Simulation summary

ordered CdS₀.₅Se₀.₅ (1 1 0) in P4/mmm, 8.2 Å slab by RPBE (remark: doubtful: it includes the strain energy of another functional's geometry) -> γ_surf 0.1 J/m2
AlScSi₂O₇ in C2 by MS2 -> cell volume per atom 10 A^3/atom
S in Pm-3m, (11-20) surface, 8.9 Å film by DFT-PBEsol -> average nearest-neighbor distance ⟨dNN⟩ 2.410 angstrom, geometric slab thickness excluding atomic radii 6.705 angstrom, closest atom–atom distance 2.378 angstrom
NbP in I41md, (110) surface, 10.6 Å film by DFT-PBEsol -> average nearest-neighbor distance ⟨dNN⟩ 2.467 angstrom, geometric slab thickness excluding atomic radii 9.465 angstrom, closest atom–atom distance 2.373 angstrom
B1 lead(II) selenide by PET-OMat-S (machine-learned potential) -> cell volume per atom 30 A^3/atom [experimental value: volume 28.67 Å³/atom (298 K, diffraction)]
ordered Sc₀.₅In₀.₅N (0 1 0) in Pmmn, 9.1 Å slab by DFT-PBE -> γ_surf 0.9 J/m2
intermetallic RuNiAl₂ in P4/mmm by DFT-PBEsol -> density of states within about 0.4 eV of the Fermi energy 0.371 states/eV per atom, Voigt–Reuss–Hill shear modulus 108.7 GPa, E_Hill 274.4 GPa, elastic stiffness constant C11 303.5 GPa, elastic stiffness constant C12 140.5 GPa, elastic stiffness constant C13 126.4 GPa
MoSTe, Br-on-S substitution in a sheet, substitution level 1/12 by DFT-PBE -> a-axis lattice constant 3.382 angstrom, thickness excluding van der Waals radii 3.666 angstrom, ⟨d⟩ from the doped site to its 3 NNs 2.674 angstrom, areal strain based on area per atom 1.236 %
NiAs-type CrSb in P63/mmc, (10-10) surface, 3.4 Å film by DFT-PBEsol -> average nearest-neighbor distance ⟨dNN⟩ 2.639 angstrom, geometric slab thickness excluding atomic radii 2.016 angstrom, closest atom–atom distance 2.639 angstrom
CaGa2S4 in Cccm, neutral F interstitial, 28-atom cell, from the pure elements by DFT-PBEsol -> defect formation energy -0.9 eV
ordered HfS₀.₅SeTe₀.₅, Nb-on-Hf substitution (next to 2 S, 2 Se and 2 Te) in a sheet, Nb doping level: 12.5% by DFT-r2SCAN (remark: doubtful) -> work function Φ 5.0 eV
zinc-blende cadmium(II) oxide (1 1 0), 7.1 Å slab by DFT-r2SCAN -> computed bandgap 0.8 eV [experimental value: bulk CdO (Fm-3m): optical gap 2.5 eV]